First-principles data

RPBE gives a (0001) slab of rhombohedral Ce2Co15Ga2 [R-3m, rhombohedral] (slab: large) an adsorption energy of H by RPBE of -0.39 eV, an adsorption energy of N by RPBE of -1.43 eV and an adsorption energy of H less that of N by RPBE of 1.05 eV.

DFT-r2SCAN predicts that a (130) slab of orthorhombic ordered Sc0.5Al0.5N [Pmc2_1, orthorhombic] has a surface energy of 1.86 J/m².

DFT-r2SCAN predicts that a (11-20) slab of rhombohedral Zr2Zn3Al [R-3m, rhombohedral] has a surface energy of 1.78 J/m².

a fit to the RPA's screening (on r²SCAN's bands) predicts that rocksalt CaTe has an inverse range of the screening of 1.20 Å⁻¹.

DFT-r2SCAN predicts that orthorhombic Bi3RuO7 [C222_1, orthorhombic] has a net moment of 0.00 μB per atom.

r²SCAN+rVV10 gives Na4AgCl5 [Immm] a net moment of 0.00 μB per atom.

DFT-PBEsol gives orthorhombic InIrO4 [Cmmm, orthorhombic] a computed band gap of 0.00 eV.

When Sr5Au2O8 (F222) is measured, the volume is 14.97 Å³/atom (diffraction). r²SCANh gives tetragonal Sr5Au2O8 [I4/mmm, tetragonal] a volume of 14.9 Å³ per atom.